Crystal; Space group; Case; Method; Remark; Result; measured
AlB2O6Sc; R-3; -; r²SCAN; -; "lattice thermal conductivity along the most conductive direction at 300 K (BTE, r2SCAN) 22.80 W/(m K); ratio of lattice thermal conductivity to coefficient of linear thermal expansion at 300 K (r2SCAN) 4.19 MW/m"; -
Cl2CsTl; Fm-3m; temperature: 600, bands: hse06, doping: 21; Boltzmann transport at a constant relaxation time (r²SCAN's bands fitted to HSE06's, with spin-orbit coupling); -; "thermoelectric power for 10²¹ electrons/cm³ at 600 K assuming a constant relaxation time -115 uV/K; electron transport effective mass at 600 K and a carrier density of 10²¹ cm⁻³ 1.20 m₀; Fermi surface complexity factor at an electron concentration of 10²¹ cm⁻³ and 600 K 2.4; doping-optimized n-type power factor at 600 K for a 10 fs scattering time 35.7 μW/(cm K²); best-axis power factor S²σ at optimal electron doping at 600 K for a relaxation time of 10 fs 35.7 μW/(cm K²); n-type PF_best/PF_worst at 600 K and the optimal doping for the best axis 1.0"; -
SSi3Te5; P2_1/c; -; r²SCAN; -; magnetic moment 0.00 μB per atom; -
As4Ga2MgSi; I-4; -; r²SCAN+rVV10; -; "crystal density 4.46 g/cm^3; energy relative to the most stable decomposition products 38 meV atom⁻¹; energy of cohesion 3.50 eV/atom"; -
In3La4; R-3; -; GGA-PBEsol; -; enthalpy of formation -0.45 eV/atom; -
antiperovskite Ca3OSn; Pm-3m; (110)-oriented surface; r²SCAN; -; surface formation energy 0.95 J/m2; -
GeSi4Sn; P-3m1; -; r²SCAN; -; magnetic moment 0.00 μB per atom; -
Al2Mo7Re4Ru; P4/mmm; (107)-oriented surface; r²SCAN; -; work function Φ 4.75 eV; -
LiZr2RhIrCuSn2; R3m; -; derived from AMSET without the carriers' screening of phonons (r²SCAN's bands fitted to HSE06's, with spin-orbit coupling), and from the phonons' Boltzmann equation (r²SCAN+rVV10); -; ZT_max (p-type, T = 600 K, κph scaled from 300 K) 1.63; -
BaMn2O3; Immm; -; r²SCAN+U; -; crystal density 5.75 g/cm^3; -
P3SiW; R-3m; -; rev-vdW-DF2; -; computed Eg 0.65 eV; -
N7OSn6; R3m; -; r²SCAN, from the optical spectrum; -; free-carrier plasma energy 2.96 eV; -
KMoO6V; Cm; -; HSE; -; computed direct gap Eg^dir 4.17 eV; -
Ca9FeO10; C2/m; element: Fe; harmonic phonons (r²SCAN+U, with PBEsol+U's Born charges); -; "1D u_rms(Fe) at 0 K (r2SCAN+U) 0.0473 Å; 1D u_rms(Fe) at 298 K (r2SCAN+U) 0.089 Å"; -
Mn6MoO12; R-3; -; r²SCAN; -; volume 10.2 Å³/atom; -
GeLi3Rh2; P-3m1; spin-orbit: if heavy; phonons alone in r²SCAN, at 300 K; -; "r2SCAN electron-phonon resistivity at 300 K, SOC-corrected where applicable 22.88 μΩ cm; r2SCAN electron mean free path at 300 K, including any spin-orbit correction 9.3 nm"; -
super-Cmcm InSb; -; -; r²SCAN+rVV10; -; magnetic moment 0.00 μB per atom; -
As3SiTi4; P-6m2; spin-orbit: if heavy; r²SCAN; -; "electron-phonon-coupling-weighted log-average phonon energy 22.7 meV; λ⟨ω²⟩ (r2SCAN, with any SOC correction) 193 meV²"; -
Ge3Hf3Ni; C2/m; (20-1)-oriented surface, without spin polarization; r²SCAN; -; work function Φ 4.44 eV; -
ordered WP2Te0.5Se1.5; Pm; -; HSE; -; computed direct gap Eg^dir 1.06 eV; -
K2O8RbTbV2; P-3m1; -; HSE; 4f levels left out; computed Eg 4.98 eV; -
PSSi; Pnma; -; r²SCAN; -; "shear modulus 23 GPa; E 58 GPa"; -
MgTi2O5; Cmc21; -; r²SCAN; -; enthalpy of formation -3.27 eV/atom; MgTi2O5 (Cmcm): formation enthalpy -2509 kJ/mol (298 K, NIST-JANAF thermochemical tables)
Al2Fe5Si6; I-4; -; r²SCAN; -; "max. atomic moment 0.91 μ_B; magnetisation μ0M 0.00 T"; -
CsAlTiO4; F-43m; -; G0W0@r²SCAN (with r²SCAN's spin-orbit coupling added); -; "computed lowest direct energy gap at the G0W0 level including spin–orbit interaction 6.94 eV; computed ΔEg (direct minus fundamental, SOC-corrected G0W0) 0.00 eV"; -
BrNaRbSbSn; R3m; -; HSE06+D3; -; enthalpy of formation -0.92 eV/atom; -
BiCs2RbTe3; P2_13; -; r²SCAN+rVV10; -; enthalpy of formation -0.96 eV/atom; -
AsK2Te3Tl; P2_13; -; r²SCAN+rVV10; -; volume 36.0 Å³/atom; -
HgO3Ti; R3c; -; r²SCAN+rVV10; -; "shear modulus 69 GPa; E 182 GPa"; -
In2AlN3; Cc; -; r²SCANh; without LO-TO splitting; top zone-centre optical mode 684 cm⁻¹; -
Ho2Te3; Fddd; -; r²SCAN+rVV10; -; "crystal density 7.00 g/cm^3; energy relative to the most stable decomposition products -98 meV atom⁻¹"; -
AgCs3; Cmcm; without spin polarization; r²SCAN; -; volume 85.7 Å³/atom; -